First-principles data

compound; symmetry; system; experiment; theory; remark; result
ordered ZnS₀.₂₅Se₀.₂₅Te₀.₅; I-42m; -; -; Stillinger-Weber (force field); -; volume 24.9 Å³/atom
Nb₇Au; P4/mmm; at 4 GPa; -; HSE; -; volume 17.4 Å³/atom
Zr2S; P63/mmc; -0.75% uniaxial strain along [0001]; -; r²SCAN; -; calculated band gap 0.00 eV
NbRuIrCo; Pmmm; at 4.5 GPa; -; HSE; -; lowest optical phonon at the zone centre (negative if imaginary) 157.3 cm⁻¹
CsKOsO₄; I-4; -; -; HISS+SOC; -; mean electron effective mass 3.56 m_e
HfCoNiSi₃; R3m; (0001) in-plane biaxial strain of +0.5%; -; GGA-PBEsol; -; "density of states within about 0.2 eV of the Fermi level 0.357 states/eV per atom; energy relative to the unstrained cell 0.566 meV/atom; mean in-plane stress, positive in tension 1.321 GPa"
In2Se5; I4/m; -; -; GGA-PBEsol; -; formation energy -0.33 eV/atom
GaSiP; R3m; -; -; GGA-PBEsol; -; "shear modulus (Hill average) 55.51 GPa; Young's modulus (Hill average) 137.2 GPa; elastic constant C11 165.9 GPa; elastic constant C12 52.38 GPa; elastic constant C13 36.96 GPa"
Li2O; Pnma; +1% uniaxial strain along [010]; unstrained Li2O (Fm-3m): static permittivity 8.1 (single crystal, 298 K); r²SCAN; -; static dielectric constant 13.3
Sr2SiF8; C2/m; +1% uniaxial strain along [001]; -; GGA-PBEsol; without LO-TO splitting; highest zone-center phonon frequency 792 cm-1
Pb₃SnS₄; R-3m; -; -; r²SCAN; -; volume 26.1 Å³/atom
As₄Te₃; R-3m; -; -; GGA-PBEsol; -; lowest optical phonon at the zone centre (negative if imaginary) 48.59 cm⁻¹
TiPtHg; P4/nmm; shear strain of +2.4% between the [100] and [001] directions; -; MACE-MPA-0 (machine-learned potential); without LO-TO splitting; highest zone-center phonon frequency 187 cm-1
Al₂NP; R3m; at 10 GPa; -; r²SCAN0; doubtful; calculated band gap 1.22 eV
fluorosulfonyl azide; Cc; at 0.5 GPa; -; PET-OMAD-S+D3(BJ) (machine-learned potential); -; lowest optical phonon at the zone centre (negative if imaginary) 47.24 cm⁻¹
Pt2CuAl; Cmmm; -; -; HISS; -; "density of states within about 0.2 eV of the Fermi level 0.203 states/eV per atom; mean Fermi velocity 11.04 10⁵ m/s; energy relative to the I4/mmm structure 60.32 meV/atom"
Ge2TeSe4S2; C2; -; -; r²SCAN+rVV10; -; formation energy -0.14 eV/atom
Rb₂BeO₂; I4/mmm; using the K₂BeO₂ cell parameters; -; GGA-PBEsol; -; calculated smallest direct gap 2.919 eV
ordered Ta₂.₅Nb₁.₅Pt; Amm2; -; -; GGA-PBEsol; -; bulk modulus 215 GPa
Cd₆S₄TeSe; Cm; -; -; GGA-PBEsol; -; bulk modulus 56 GPa
Y₂SiS; R-3m; -; -; r²SCAN; without LO-TO splitting; highest zone-center phonon frequency 332 cm-1
chalcopyrite AgGaS2; I-42d; +2.4% uniaxial strain along [110]; unstrained AgGaS2 (I-42d): volume 21.15 Å³/atom (diffraction); AM05; -; volume 21.2 Å³/atom
SnBi₄S₇; P-3m1; -2.4% [11-20] uniaxial strain; -; r²SCAN+rVV10; -; "energy relative to the unstrained cell 3.525 meV/atom; uniaxial stress, positive in tension -1.809 GPa"
CdSiGeO₅; C2/c; -; -; MACE-MPA-0 (machine-learned potential); -; lowest optical phonon at the zone centre (negative if imaginary) 67.42 cm⁻¹